DFT results

1. K2WO4 [C2/m]: r2SCAN atomic volume 18 A^3/atom; vs lab value: volume = 18.36 Å³/atom (diffraction)
2. triclinic Ag$_2$Te$_4$O$_{11}$ [P-1, no. 2]: r2SCAN D$_{calc}$ 6.66 g/cc, energy above the convex hull of competing phases 0 meV atom⁻¹, atomization energy per atom 3.59 eV atom⁻¹
3. Y4CuTe3 [Cmmm]: r2SCAN+rVV10 lowest energy change on exchanging the positions of two dissimilar atoms -0.03 eV
4. n = 3 Ruddlesden–Popper Sr$_4$Ti$_3$O$_{10}$: HSE06 calculated lowest direct bandgap 3.72 eV